DFT results

WSSe (No. 156), biaxially strained by +0.8% in the (0001) plane by PBE+D3(BJ) -> unit cell dimension a 3.239 Å, cell length c 24.83 Å, mass density 8.684 g/cc, ⟨d_NN⟩ 2.467 Å, min. S–1NN distance 2.418 Å, distance from S to its farthest first-shell neighbor 2.427 Å
NaSr2AsI2 (No. 187) by PET-MAD-S 1.6 (machine-learned potential) -> K_0 26 GPa
orthorhombic SiSe2, biaxially strained by -0.75% in the (001) plane by rev-vdW-DF2 -> hole conductivity effective mass (directional harmonic mean) 1.163 m_0
YH2F (P4/mmm), at 3 GPa by PBEsol -> volumetric strain -5.933 %
sphalerite ZnTe, biaxially strained by +1.2% in the (001) plane by WC -> effective mass of electrons 0.07 m_0 [experiment: unstrained ZnTe (F-43m): electron mass 0.13 m_e]
1T-HfTe2 (P-3m1) by r2SCAN+D3(BJ) (remark: without LO-TO splitting) -> top zone-centre optical mode 182 1/cm
SbGaSe2Te, freestanding sheet, isotropic in-plane strain of -0.5% by r2SCAN (remark: doubtful: it includes the strain energy of another functional's geometry) -> elastic strain energy 2.402 meV atom⁻¹
C14 Laves phase TiFe2 (P63/mmc), -4.5% biaxial strain in the (0001) plane, other dimensions held by AM05 -> electronic DOS in a window of about ±0.4 eV centered on the Fermi energy 1.205 states/eV per atom, spin polarization P close to the Fermi level -2.31 %, maximum atom-resolved spin moment 0.582 μ_B [experiment: TiFe2 (P63/mmc): ordered moment 1.4 μB (for Fe, the largest, on the 6h site, at 4 K)]
Ba2InBi (No. 38), shear strain of +3.6% between the [100] and [001] directions by PET-OMAD-S (machine-learned potential) -> elastic strain energy 1.157 meV atom⁻¹, stress in shear 0.263 GPa
HgZnS2 (No. 186) by PBE -> cell volume per atom 23.4 A^3/atom
wurtzite InAs by PET-MAD-S 1.6 (machine-learned potential) -> Hill-averaged shear modulus G_H 26.85 GPa, E_VRH 69.51 GPa, elastic constant C11 94.28 GPa, elastic constant C12 41.68 GPa, elastic constant C13 30.85 GPa, elastic constant C33 111.7 GPa [experiment: InAs (F-43m): shear modulus 28 GPa, Young's modulus 74 GPa]
VWN2 (Pmn21), +1.5% biaxial strain in the (001) plane by r2SCAN -> unit cell dimension a 3.109 Å, b 5.411 Å, cell length c 5.459 Å, mass density 9.503 g/cc, ⟨d_NN⟩ 1.933 Å, min. V–1NN distance 1.907 Å
ZrO2 (P42/nmc) by WC -> K_0 206 GPa [experiment: ZrO2 (P21/c): bulk modulus 187 GPa (single crystal, average of single-crystal elastic constants from Brillouin scattering)]
MgMn4O5 (P3m1) by PBE+U -> maximum atom-resolved spin moment 4.580 μ_B
Pb2SSe (R-3m), on the lattice of Hg2SSe by r2SCAN -> ⟨d_NN⟩ 2.802 Å, mean bond length between the Pb site and its 6 nearest neighbours 2.822 Å
PbIBr (No. 129) by PBE -> calculated lowest direct bandgap 1.856 eV
WSeTe, freestanding sheet by PBEsol (remark: doubtful) -> E_vac − E_VBM 5.33 eV
LaYGa2O6 (Fm-3m) by MACE-MPA-0 (machine-learned potential) (remark: without LO-TO splitting) -> top zone-centre optical mode 790 1/cm
CrMnO4 (Cmmm), -2.25% uniaxial strain along [100], other dimensions held by PBEsol -> electronic DOS in a window of about ±0.2 eV centered on the Fermi energy 0.348 states/eV per atom, spin polarization P close to the Fermi level -62.69 %, maximum atom-resolved spin moment 2.096 μ_B, elastic strain energy 8.269 meV atom⁻¹, uniaxial stress (+ tensile, − compressive) -13.06 GPa
Cs2ClBr (No. 123), under biaxial strain of +3.6% in the (001) plane, other dimensions fixed by LDA (remark: without LO-TO splitting) -> top zone-centre optical mode 122 1/cm
Sr2SnZrO6 (No. 25) by SevenNet-0 (machine-learned potential) (remark: without LO-TO splitting) -> top zone-centre optical mode 738 1/cm
Hg2STe (P3m1), +2% uniaxial strain along [0001] by Stillinger-Weber (force field) -> lowest optical phonon frequency at Γ (imaginary shown as negative) 45.12 1/cm
β-cristobalite SiO2 (No. 122), P = 2.5 GPa by HSE06@PBE -> calculated lowest direct bandgap 7.890 eV [experiment: SiO2 (P42/mnm) at ambient pressure: optical gap 8.75 eV (single crystal, 290 K, optical absorption threshold)]
La2PtGeO6 (R-3) by r2SCAN+rVV10 -> calculated bandgap energy 0.00 eV